DFT results

InGa4As5 (R3m) / vdW-DF3-opt2 / calculated energy band gap: 0.00 eV [expt.: Ga0.8In0.2As (alloy, F-43m): band gap 1.13 eV (film, 300 K, direct; epitaxial single crystal on (100) GaAs, n = 1e17-1e18 cm-3, electroreflectance)]
MgScGaS4 (Imma) / DFT (LDA) / calculated energy band gap: 0.25 eV
Fr5HBr4 (I4/m) / LAK / calculated energy band gap: 2.80 eV
Na2SrSbF (P4/mmm) / evGW0@r2SCAN / calculated energy band gap: 2.16 eV
HfZr3Sn2N2 (P3m1) / HISS / calculated energy band gap: 0.00 eV
Sn3TeS3Se2 (P3m1) / r2SCAN+rVV10+SOC / calculated energy band gap: 0.00 eV
Sn2Si3Ge3 (Pm) / HISS+SOC (remark: doubtful) / calculated energy band gap: 0.52 eV
vacancy-ordered double perovskite Rb2SnCl6, uniaxial strain ε = -2% along [001] / GW (G0W0@HSE06) / calculated energy band gap: 5.61 eV [expt.: unstrained Rb2SnCl6 (Fm-3m): optical gap 4.42 eV (powder, diffuse reflectance)]